Simulation summary

With r²SCAN, we obtain for RhSi [Pnma] a volume of 14 Å³ per atom. Experimentally, RhSi (P21/c) has a volume of 13.04 Å³/atom (diffraction).
With r2SCAN+D4, we obtain for FrUO3F [Imma] a calculated band gap of 2.0 eV.